Computed values

Q: What does DFT-PBEsol give for MnFePtNi (P4mm) (-2.4% biaxial strain in the (110) plane, other dimensions held)?
A: The magnetization M is 1.78 μB/atom.

Task: estimate the DFT-PBEsol result for hexagonal dilithium peroxide (+0.8% axial strain in the [11-20] direction).
Answer: atomic volume 8.2 Å^3/atom
In the lab, unstrained LiO (P63/mmc) shows a volume of 8.47 Å³/atom (diffraction).

Q: What does DFT-PBEsol give for fcc cobalt metal (AFM stacking of FM (111) layers)?
A: The density ρ is 9.925 g/cm3 and the average distance from each atom to its closest neighbor is 2.407 Å.
Experiment gives Co (fcc, Fm-3m) a density of 8.8 g/cm³ (298 K).

Task: estimate the DFT-PBEsol result for Li2ZnTiH8 (P-1) (-1.5% uniaxial strain along [001]) (remark: doubtful).
Answer: electron band mass 1.48 mₑ

Task: estimate the PET-OMat-S (machine-learned potential) result for a sheet of Fe2PCl (-1% uniaxial strain along a shortest lattice vector).
Answer: E_strain 0.190 meV atom⁻¹ and σ2D (uniaxial, tensile positive) -0.147 N/m

Q: What does r2SCAN+D3(BJ) give for a sheet of BiVTe3 (remark: doubtful)?
A: The electron affinity χ is 4.62 eV.

Task: estimate the DFT-PBE result for ordered Ge0.75Si0.25 (R3m) (+2.4% shear, axes [0001] and [11-20]) (remark: without LO-TO splitting).
Answer: ω_max(Γ) 384 cm⁻¹

Q: What does DFT-PBEsol give for CoFe2Pd (P4mm)?
A: The density ρ is 9.527 g/cm3, the average distance from each atom to its closest neighbor is 2.491 Å, the lattice parameter a is 2.692 Å, the c is 20.00 Å and the avg. NN distance at the Pd site (14 neighbors) is 2.777 Å.

Task: estimate the DFT-PBE result for ordered SnZr0.5Ti0.5O3 (Amm2) ((001) plane strained biaxially by +0.75%).
Answer: E_strain 1.067 meV atom⁻¹ and mean in-plane stress σ∥ (positive = tensile) 1.788 GPa

Q: What does WC give for HfTa2Si6 (C222) (+0.8% biaxial strain in the (010) plane)?
A: The theoretical band gap Eg is 0.00 eV.

Task: estimate the DFT (LDA) result for Zr3TiO8 (Amm2) (remark: doubtful: it includes the strain energy of another functional's geometry).
Answer: formation energy -3.70 eV per atom

Q: What does DFT-PBE give for NZnZr3 (Cmcm)?
A: The atomic volume is 17.2 Å^3/atom.

Q: What does DFT-PBE give for Cs2I3Rb (I4/mmm)?
A: The atomic volume is 59.2 Å^3/atom.

Task: estimate the PBE0 result for ZrSi3O8 (C2/m).
Answer: theoretical direct band gap 5.574 eV

Task: estimate the optB88-vdW result for LaSc (P4/mmm) ((001) plane strained biaxially by +1%).
Answer: min. optical phonon freq. at Γ (imag. as negative) 149.8 cm⁻¹

Q: What does PBE+U give for F7Fe2NaRb2 (I4/mmm)?
A: The atomic volume is 16.3 Å^3/atom.

Task: estimate the DFT-PBEsol result for Al2PSb (P3m1) (-1% uniaxial strain along [11-20]).
Answer: min. optical phonon freq. at Γ (imag. as negative) 61.04 cm⁻¹

Task: estimate the DFT-PBE result for Al2NiTa (I4/mmm).
Answer: formation energy -0.06 eV per atom

Q: What does DFT (LDA) give for TiNbCu4 (F-43m) (+3% biaxial strain in the (001) plane)?
A: The N(E) within ~0.2 eV of EF is 1.642 states/eV per atom, the E_strain is 15.04 meV atom⁻¹ and the mean in-plane stress σ∥ (positive = tensile) is 6.216 GPa.

Q: What does DFT-PBEsol give for CuRh (P-6m2)?
A: The density ρ is 10.87 g/cm3, the average distance from each atom to its closest neighbor is 2.611 Å, the lattice parameter a is 2.629 Å, the c is 4.249 Å and the avg. NN distance at the Cu site (12 neighbors) is 2.620 Å.

Task: estimate the DFT-PBEsol result for PbSe2Ta (P-6m2) (-1% axial strain in the [11-20] direction).
Answer: min. optical phonon freq. at Γ (imag. as negative) 20.31 cm⁻¹

Task: estimate the PBE+D3(BJ) result for SnCuO2 (Pm).
Answer: atomic volume 14.1 Å^3/atom

Task: estimate the DFT (LDA) result for Al2FeLa3O9 (P4/mmm).
Answer: N(E) within ~0.4 eV of EF 0.190 states/eV per atom, near-EF spin polarization -59.93 % and maximum site-projected spin moment 2.143 μB

Task: estimate the HSE06@PBE result for a freestanding sheet of PtS4Sn (biaxially strained in plane by +2%).
Answer: theoretical direct band gap 2.530 eV